DFT results

W2Mo5CrN8 in P3m1, P_N defect (site 2 of 8), 3.12% P doping
functional: DFT-PBEsol
DOS near E_F (about ±0.4 eV): 0.462 states/eV per atom

CuZrF6 (copper(II) hexafluorozirconate) in C2/m
functional: DFT-r2SCAN
largest local spin magnetic moment μ_spin: 0.829 μB

Nb2S in C2/m, Se_S defect (site 1 of 2), sublattice concentration 1/12
functional: DFT-HSE06
DOS near E_F (about ±0.4 eV): 0.436 states/eV per atom

Mg5SSe4 in I-4
functional: PET-MAD-S 1.6 (machine-learned potential)
V/N: 26 Å^3/atom

PbSn3Te4 in Cmmm, Te_Sn^{0} defect (site 1 of 2), 32-atom cell, μ_i = μ_i(pure element)
functional: DFT (LDA)
formation energy: 1.4 eV

A15 niobium-germanium in Pm-3n
functional: DFT-HSE06
V/N: 17 Å^3/atom
experiment: volume = 17.25 Å³/atom (diffraction)

3C-SrIrO3 (001), film 5.5 angstroms in thickness
functional: DFT (LDA)
remark: doubtful: it includes the strain energy of another functional's geometry
surface energy: 1.5 J/m²

Mg3Pt4Zn in I4/mmm
functional: DFT-r2SCAN
cell parameter a: 4.139 angstrom
c-axis length: 14.09 angstrom

Al2PAs in P1, Sb substituting for As (site 4 of 4), 1 in 8
functional: DFT-PBEsol
remark: doubtful: it relaxed to a cell whose proportions differ from the given one's by over 8%
substitution energy: 1.1 eV

In6GaP3As4 in R3m, Si_As defect (site 4 of 4), sublattice concentration 1/16
functional: DFT-HSE06
remark: doubtful: it includes the strain energy of another functional's geometry
substitution energy: 1.9 eV

Ti2Rh (001) in I4/mmm, film 4.8 angstroms in thickness
functional: DFT-PBEsol
WF: 3.8 eV

KRhTe2 (10-10) in P-3m1, film 10.6 angstroms in thickness
functional: DFT-HSE06
remark: doubtful: it includes the strain energy of another functional's geometry
surface energy: 0.4 J/m²

MnNi2Al4 in R-3m, Zn_Ni defect, sublattice concentration 1/8
functional: DFT-PBEsol
cell parameter a: 4.053 angstrom
c-axis length: 19.62 angstrom
⟨d_NN⟩ (dopant site, 11-fold coordination): 2.630 angstrom
per-atom volume change ΔV/V_0: 1.231 %

rock-salt TaC in Fm-3m
functional: DFT-r2SCAN
DOS near E_F (about ±0.4 eV): 0.300 states/eV per atom

Ti3Ni4Ge2Si2 in C2/m, Pd_Ni defect, sublattice concentration 1/12
functional: AM05
remark: doubtful: it includes the strain energy of another functional's geometry
substitution energy: 0.4 eV

Ti3TaIn2 in P-3m1
functional: PBEsol+DMFT
highest long-lived on-site d-electron moment in the paramagnetic (PM) phase: 0.208 μB
maximum instantaneous local moment of a d shell: 1.669 μB
quasi-particle mass in units of the bare band mass: 1.193